1. Al3Au2RhZr2Hf (space group Amm2): r²SCAN worst-axis resistivity scaling figure of merit ρ0 × λ 54.5 ×10⁻¹⁶ Ω m²
2. Ba2LaNb5O15 (space group P4/mbm): r²SCAN cell volume per atom 13.7 A^3/atom
3. Ga2Mn2S5 (space group P-3m1): r2SCAN+rVV10 calculated E_gap 0.79 eV [measured: band gap = 1.58 eV (powder, diffuse reflectance)]
4. TiCuIn (space group P63/mmc): r²SCAN Cu–In nearest-neighbor distance 2.56 Å, closest Ti–Ti contact distance 2.93 Å
5. Sr2AgF6 (space group P-1): r²SCAN first-order pressure coefficient of the electronic gap 4.0 meV/GPa, calculated dE_g/d ln V -0.23 eV, calculated V(∂Eg^dir/∂V) 2.85 eV, fractional change in magnetic moment per fractional change in volume 0.15, bulk modulus B 57.9 GPa
6. NiSc3 (space group Immm): r²SCAN N_3d(EF) of Sc in states/(eV·Sc atom) 0.94, N_3d(EF) of Ni in states/(eV·Ni atom) 0.44
7. Cu3BaLi4F12 (space group Im-3): r2SCAN shifted to the HSE06 gap refractive index n (λ → ∞) 1.50, electronic contribution to the dielectric constant 2.24, refractive index at 589 nm 1.51, Abbe number 89, direct optical absorption onset E_onset at 1 μm⁻¹ 5.72 eV, calculated E_onset − Eg 0.16 eV
8. Am3AlCoS7 (space group P63): r²SCAN N_3d(EF) of Co in states/(eV·Co atom) 0.15, N_3p(EF) of Al in states/(eV·Al atom) 0.014, N_6d(EF) of Am in states/(eV·Am atom) 0.065, N_5f(EF) of Am in states/(eV·Am atom) 1.90, N_3p(EF) of S in states/(eV·S atom) 0.17